First-principles data

| formula | symmetry | system | observed | theory | remark | result |
|---|---|---|---|---|---|---|
| NbTa₂Si₂ | #127 | - | - | GGA-PBEsol | - | density of states N(E) averaged over approximately E_F ± 0.4 eV 0.554 states/eV per atom; polycrystalline shear modulus in the Voigt-Reuss-Hill approximation 123.8 GPa; polycrystalline Young's modulus (Hill) 311.9 GPa; elastic tensor component C11 381.0 GPa; elastic tensor component C12 133.9 GPa; elastic tensor component C13 153.5 GPa |
| Ga₃InP₄ | #156 | - | - | HSE | without LO-TO splitting | top zone-centre optical mode 388 cm^-1 |
| AlPt₃Sc₂ | #166 | - | - | r²SCAN | - | E_form -1.23 eV atom⁻¹ |
| PtTa₇ | #139 | -1% [100] uniaxial strain | - | EAM (force field) | - | softest optical mode frequency at q = 0 (negative if unstable) 82.26 cm^-1 |
| Zn₄S₃Te | #156 | - | - | GGA-PBEsol | - | polycrystalline shear modulus in the Voigt-Reuss-Hill approximation 30.60 GPa; polycrystalline Young's modulus (Hill) 79.85 GPa; elastic tensor component C11 111.6 GPa; elastic tensor component C12 49.68 GPa; elastic tensor component C13 39.72 GPa |
| GeSiO4 | Cmmm | +1.6% biaxial strain in the (010) plane | - | rigid-ion Morse (force field) | - | average volume per atom 9.1 Å^3/atom |
| Ni₂Sc₂Si | #71 | - | - | vdW-DF2 | - | density of states N(E) averaged over approximately E_F ± 0.2 eV 0.828 states/eV per atom |
| ZnCsAs | #194 | - | - | MS2 | - | E_form -0.41 eV atom⁻¹ |
| rock-salt thallium bromide | - | - | TlBr (cubic, Pm-3m): band gap 2.64 eV (4.2 K) | HSE | - | calculated E_g 2.89 eV |
| NbTaBaO₆ | #8 | - | - | MACE-MPA-0 (machine-learned potential) | - | polycrystalline shear modulus in the Voigt-Reuss-Hill approximation 39.38 GPa; polycrystalline Young's modulus (Hill) 101.7 GPa; maximum zone-centre vibrational frequency of the computational cell 793.6 cm^-1; mixing enthalpy with respect to C2/m BaTa₂O₆ and C2/m BaNb₂O₆ 1.839 meV/atom; Hill-averaged Poisson ratio 0.291; aggregate compressional wave velocity V_P 4.820 km/s |
| Zr₃N₂ | #166 | - | - | SOGGA | - | density of states N(E) averaged over approximately E_F ± 0.2 eV 0.554 states/eV per atom |
| HfZrO4 | P-4m2 | at 2.5 GPa | - | r²SCAN | - | softest optical mode frequency at q = 0 (negative if unstable) 96.44 cm^-1; lattice thermal conductivity at 300 K, averaged over x, y and z 4.588 W/m-K; lattice thermal conductivity perpendicular to the c axis at 300 K 5.005 W/m-K; c-axis component of the lattice thermal conductivity tensor at 300 K 3.754 W/m-K; orientation-averaged phonon thermal conductivity at 300 K for isotopically pure material 4.595 W/m-K |
| RuW₃ | #223 | - | - | r²SCAN | - | density ρ 17.55 g/cm³; nearest-neighbor distance averaged over all atoms 2.564 Å; a 4.980 Å; mean W-site bond distance (CN = 14) 2.894 Å |
| ZnCd₂BeTe₄ | #160 | biaxially strained by +2% in the (0001) plane | - | GGA-PBEsol | - | average volume per atom 30.2 Å^3/atom |
| half-Heusler BiRhTi | - | - | - | GGA-PBEsol | - | average volume per atom 19.8 Å^3/atom |
| MgBe2ZnS4 | P-42m | - | - | PBEsol+U | - | B_0 81 GPa |
| NiTa | #123 | - | - | GGA-PBEsol | - | density of states N(E) averaged over approximately E_F ± 0.2 eV 0.930 states/eV per atom; Fermi velocity averaged over the Fermi surface 4.694 10⁵ m/s; polycrystalline shear modulus in the Voigt-Reuss-Hill approximation 59.91 GPa; polycrystalline Young's modulus (Hill) 165.1 GPa; elastic tensor component C11 325.1 GPa; elastic tensor component C12 161.4 GPa |
| AlGaBP₃ | #44 | - | - | AFQMC | - | cohesive energy per atom 4.232 eV atom⁻¹ |
| TiMoN | P4/nmm | - | - | PBEsol+DMFT | - | largest screened d-shell local moment in the paramagnetic phase 0.095 Bohr magnetons; largest instantaneous d-shell magnetic moment 1.731 Bohr magnetons; quasiparticle mass renormalization 1.130 |
| YLuAl2O6 | R-3 | - | - | GGA-PBEsol | - | ε_s 14.8 |
| Cu₂BeSiS₄ | #121 | - | - | r²SCAN | - | a 5.006 Å; length of lattice vector c 10.60 Å; density ρ 3.658 g/cm³; nearest-neighbor distance averaged over all atoms 2.181 Å; mean nearest-neighbour (NN) distance of copper for a coordination number of 4 2.270 Å |
| NiLaGe₂Si | #107 | - | - | HSE | - | density of states N(E) averaged over approximately E_F ± 0.2 eV 0.185 states/eV per atom |
| RbAsCl₃F | #1 | - | - | GGA-PBEsol | doubtful | m_h* (harmonic average over directions) 2.914 m0 |
| baddeleyite-type NbNO | - | biaxially strained by +1.5% in the (010) plane | unstrained NbNO (P21/c): volume 10.65 Å³/atom (diffraction) | r2SCAN+D3(BJ) | - | average volume per atom 10.8 Å^3/atom |